Computed values

Formula; Space group; System; Method; Remark; Cell volume per atom [A^3/atom]; observed
In2S3; Cc; -; PBE; -; 28.1; In2S3 (R-3c): volume = 21.83 Å³/atom (diffraction)
Ta2GeTe; Imm2; -3% biaxial strain in the (010) plane; CHGNet 0.3.0 (machine-learned potential); doubtful: it relaxed to a cell whose proportions differ from the given one's by over 8%; 20.5; -
ZrHf3Si2Ge2; Pm; -; PBEsol; -; 17.3; -
Ga4P3N; P-43m; -; GFN1-xTB (tight binding); -; 20.1; -